According to optB86b-vdW, PbZnSe2 (I-42d) has a volume of 26.1 Å³/atom. At the GGA-PBEsol level, tetragonal MnRu$_4$Si$_3$ (I4/mmm) shows a volume of 12.4 Å³/atom. According to PET-OMat-S (machine-learned potential), CoCu2Al4 (Cmmm) has a volume of 13.9 Å³/atom. At the r2SCAN meta-GGA level, tetragonal NiCu$_4$ (P4$_2$/m) (at p = 12 GPa) shows a volume of 10.6 Å³/atom. According to HSE06 hybrid DFT, rhombohedral In$_3$Al$_4$P$_4$As$_3$ (R3m) (at p = 4.5 GPa) has a volume of 22.4 Å³/atom. At the r2SCAN meta-GGA level, monoclinic HfZr$_5$C$_6$ (C2/m) shows a volume of 13.0 Å³/atom. At the GGA-PBEsol level, GaBP2 (P3m1) shows a volume of 15.6 Å³/atom. According to PET-OMat-S (machine-learned potential), monoclinic Sr$_2$CaMgCu$_4$Sb$_4$ (C2/m) has a volume of 23.8 Å³/atom. According to MS0, cubic TiRuRhAl (F$\bar{4}$3m) ((110) in-plane biaxial strain of -2.4%) has a volume of 13.3 Å³/atom. At the PET-OMat-S (machine-learned potential) level, tetragonal LiAsO$_2$ (P4/nmm) (remark: doubtful: it relaxed to a cell whose proportions differ from the given one's by over 8%) shows a volume of 12.3 Å³/atom. According to r2SCAN+D3(BJ), monoclinic C$_2$N$_2$O$_6$S$_2$ (C2/c) (at p = 6 GPa) has a volume of 10.5 Å³/atom. At the PET-OMat-S (machine-learned potential) level, monoclinic ordered Sb$_2$S$_{0.5}$Se$_{2.5}$ (C2/m) shows a volume of 29.7 Å³/atom. According to GGA-PBEsol, Ta2NbB4 (Immm) has a volume of 10.2 Å³/atom. According to SevenNet-0 (machine-learned potential), monoclinic IrPt$_2$Al$_4$ (C2/m) has a volume of 15.8 Å³/atom. At the HISS level, Co3Al2B2 (Cmmm) shows a volume of 9.3 Å³/atom. At the GFN1-xTB (tight binding) level, alpha-Ga$_4$GeO$_8$ (uniaxially strained by -1.5% along [010]) shows a volume of 11.5 Å³/atom. In experiments on unstrained Ga4GeO8 (C2/m), the volume is 10.84 Å³/atom (diffraction).